Computed values

B2 ZrRu in Pm-3m by PET-MAD-S 1.6 (machine-learned potential) -> atomic volume 17.5 Å3/atom [experiment: volume = 17.16 Å³/atom (diffraction)]
Ga1 S1, sheet by PBE+D3(BJ) -> calculated direct gap E_g,dir 2.679 eV
Cd3 Mg1 Te5 Zn1 in Cm, under biaxial strain of -2% in the (001) plane by DFT (r2SCAN) -> calculated band gap 1.55 eV
fcc Fe in Fm-3m by DFT-PBE (remark: not the ground state; doubtful) -> ΔE vs. HCP 58.61 meV atom⁻¹